Calculations on Ba5Ta4O15 (P-3m1) with DFT-HSE06 yield a formation energy of -3.12 eV per atom. With DFT-HSE06, we obtain for orthorhombic KBaSrLaTi4O12 (Pmm2, no. 25) a formation energy of -3.21 eV per atom. Experimentally, V2O5 (Pmmn) has a volume of 12.91 Å³/atom (diffraction). Calculations on monoclinic V2O5 (divanadium pentoxide) (C2/m, no. 12) with r²SCAN+D4 yield a cell volume per atom of 12.6 Å^3/atom. With HSEsol, we obtain for YCu2ScTe4 (P2/m) a computed band-gap energy of 0.73 eV. Calculations on the (10-13) surface of hexagonal sodium tantalum telluride NaTaTe2 (P63/mmc, no. 194) with r²SCAN+rVV10 yield a work function φ of 3.74 eV. Calculations on cubic silver tantalum telluride Ag3TaTe4 (P-43m, no. 215) with r²SCAN+rVV10 yield a cell volume per atom of 32.2 Å^3/atom. With DFT-r2SCAN, we obtain for tetragonal lithium palladium gallium selenide LiPd2GaSe4 (P4/nmm, no. 129) a cell volume per atom of 22.4 Å^3/atom. With r²SCAN+rVV10, we obtain for Ta37As5Se12 (P4mm) a total magnetic moment per atom of 0.00 μ_B/atom. In the lab, CaTa2O6 (phase not stated) shows a band gap of 4.0 eV. Calculations on orthorhombic CaTa2O6 (calcium metatantalate) (Pbcn, no. 60) with DFT-HSE06 yield a computed band-gap energy of 6.00 eV. With r²SCAN+rVV10, we obtain for CaPtTeO6 (P312) an incompressibility of 120 GPa. Calculations on the (011) surface of monoclinic Ni4GaGeSi2 (Pm, no. 6) (no spin) with r²SCAN+rVV10 yield an E_surf of 1.85 J m-2. With DFT-r2SCAN, we obtain for the (10-12) surface of trigonal BaSb2O6 (barium metaantimonate) (P-31m, no. 162) an E_surf of 0.88 J m-2. Calculations on rhombohedral Ca3Cr2O8 (calcium chromate(V)) (R-3c, no. 167) with DFT-r2SCAN yield a computed band-gap energy of 0.20 eV. Calculations on cubic TaRu3 intermetallic (Pm-3m, no. 221) with DFT-PBEsol yield a formation energy of -0.18 eV per atom. Calculations on orthorhombic Sr3NiCu2 intermetallic (Pnma, no. 62) with DFT-r2SCAN yield a modulus of rigidity of 17 GPa and a modulus of elasticity in tension of 43 GPa. Calculations on monoclinic tantalum niobium telluride Ta7Nb2Te (P21/c, no. 14) with DFT-r2SCAN yield a total magnetic moment per atom of 0.00 μ_B/atom. Calculations on the (10-11) surface of Li3Ti3V5Co8Si8 (R3m) (no spin) with DFT-r2SCAN yield an E_surf of 2.13 J m-2. Calculations on tetragonal BaAgSF (P4/nmm, no. 129) with a fit to the RPA's screening (on r²SCAN's bands) yield an inverse screening length of 1.33 Å⁻¹. Calculations on RbY2ZrO2N2 (R-3m) with r²SCAN+rVV10 yield a ρ of 5.81 g/cm3, a crystal binding energy relative to isolated atoms of 6.35 eV per atom and a DOS at the Fermi level of 0.13 per eV per atom. Calculations on ZrAs2 (P4/nmm) with DFT-r2SCAN yield a modulus of rigidity of 48 GPa and a modulus of elasticity in tension of 128 GPa. Calculations on trigonal yttrium aluminum silicide YAlSi2 (P-3m1, no. 164) with DFT-r2SCAN yield an incompressibility of 85 GPa. With DFT-r2SCAN, we obtain for the (100) surface of tetragonal MoPt8 intermetallic (I4/mmm, no. 139) an E_surf of 2.08 J m-2. With DFT-PBEsol, we obtain for the (112) surface of orthorhombic Y2Pd intermetallic (Pnma, no. 62) a work function φ of 3.36 eV. Calculations on CaLu2ZrSeS5 (Cm) with an optimally tuned hybrid (PBE-based) yield an optimally tuned short-range exact-exchange fraction of 31.2 % and a spread of the WF selected for tuning of 2.27 Å². With DFT-r2SCAN, we obtain for rhombohedral rubidium hafnium zirconium nitride RbHf2Zr2N5 (R3m, no. 160) a computed band-gap energy of 0.00 eV. In the lab, Zr3N4 (cubic (c-Zr3N4), I-43d) shows a band gap of 1.6 eV. With DFT-HSE06, we obtain for cubic Zr3N4 (trizirconium tetranitride) (I4132, no. 214) a computed E_g^dir of 1.17 eV. Calculations on the (01-18) surface of rhombohedral Zr4W3Re5 intermetallic (R-3m, no. 166) with DFT-r2SCAN yield an E_surf of 3.00 J m-2. With DFT-r2SCAN, we obtain for monoclinic magnesium technetium nitride Mg5Tc2N8 (Pm, no. 6) a total magnetic moment per atom of 0.00 μ_B/atom. With DFT-r2SCAN, we obtain for the (-131) surface of triclinic lutetium oxide Lu8O11 (P-1, no. 2) an E_surf of 1.07 J m-2. Calculations on cubic In2W3O12 (indium(III) tungstate) (P213, no. 198) with DFT-HSE06 yield a computed band-gap energy of 6.17 eV. With DFT-HSE06, we obtain for monoclinic magnesium gold tantalum oxide Mg2Au3TaO6 (C2/m, no. 12) a computed band-gap energy of 1.94 eV. Calculations on cubic manganese nickel copper germanide Mn4Ni6CuGe6 (Im-3m, no. 229) with DFT-r2SCAN yield a modulus of rigidity of 56 GPa and a modulus of elasticity in tension of 147 GPa.